cubic Cs$_{2}$SCl$_{6}$ in Fm$\bar{3}$m, no. 225 was studied in GGA-PBEsol, where its mean electron mass equals 0.63 m_e.
Within PET-OMat-S (machine-learned potential), orthorhombic Cs$_{2}$HgBr in Cmcm, no. 63 is found to have a volume of 53 Å³/atom.
trigonal NaSrInF$_{6}$ in P312, no. 149 was studied in GGA-PBEsol, where its energy of formation equals -3.1 eV/atom.
In the lab, YTaO4 (P2/c) shows a volume of 12.22 Å³/atom (diffraction). Within GGA-PBEsol, M'-YTaO4 in P2/c is found to have a volume of 12 Å³/atom.
orthorhombic HfNbN$_{2}$ in Pmma, no. 51 was studied in GGA-PBEsol, where its density of states within about 0.2 eV of the Fermi level equals 0.430 states/eV per atom, its shear modulus (Hill average) equals 169.2 GPa, its Young's modulus (Hill average) equals 428.4 GPa, its Poisson's ratio (Hill average) equals 0.266, its longitudinal speed of sound in a polycrystal equals 6.826 km/s and its transverse speed of sound in a polycrystal equals 3.855 km/s.
tetragonal Pd$_{4}$GeSi in P4/mmm, no. 123 was studied in GGA-PBEsol, where its energy of formation equals -0.6 eV/atom.
trigonal Ta$_{2}$W$_{3}$CN$_{4}$ in P3m1, no. 156 was studied in r²SCAN, where its volume equals 10 Å³/atom.
Within r²SCAN, tetragonal NbPd$_{3}$Zn$_{2}$ in P4/mmm, no. 123 is found to have a resistivity times mean free path, ρλ (along c) of 14.06 10⁻¹⁶ Ω m².
triclinic YTiBr$_{2}$Cl$_{4}$ in P1, no. 1 was studied in HSE06+D3(BJ) (remark: doubtful), where its mean electron mass equals 2.41 m_e.
hexagonal VB$_{2}$ was studied in LDA (remark: without LO-TO splitting), where its top optical phonon equals 955 cm-1.
monoclinic YAl$_{2}$Si$_{2}$ in C2/m, no. 12 was studied in GGA-PBEsol, where its density of states within about 0.2 eV of the Fermi level equals 0.574 states/eV per atom, its Drude plasma energy (mean over directions) equals 6.446 eV and its resistivity times mean free path, ρλ (mean over directions) equals 8.726 10⁻¹⁶ Ω m².
Within r²SCAN, rhombohedral Sn$_{3}$SbO$_{4}$F$_{3}$ in R3, no. 146 is found to have a lowest optical phonon at the zone centre (negative if imaginary) of 57.62 cm⁻¹, a mean electronic relative permittivity of 4.054, a long-wavelength refractive index (mean over directions) of 2.013 and a birefringence (extraordinary less ordinary index) of 0.159.
Ca3Sn in Pm-3m was studied in r²SCAN (remark: without LO-TO splitting), where its top optical phonon equals 223 cm-1.
hexagonal Hf$_{4}$InGeN$_{2}$ in P$\bar{6}$m2, no. 187 was studied in BEEF-vdW, where its volume equals 16 Å³/atom.
monoclinic Cd$_{2}$Sn$_{3}$O$_{8}$ in C2/m, no. 12 (at 1.5 GPa) was studied in vdW-DF2, where its volume equals 15 Å³/atom.
monoclinic Mg$_{2}$Zn$_{2}$S$_{3}$Se in Pm, no. 6 was studied in r²SCAN-L, where its volume equals 22 Å³/atom.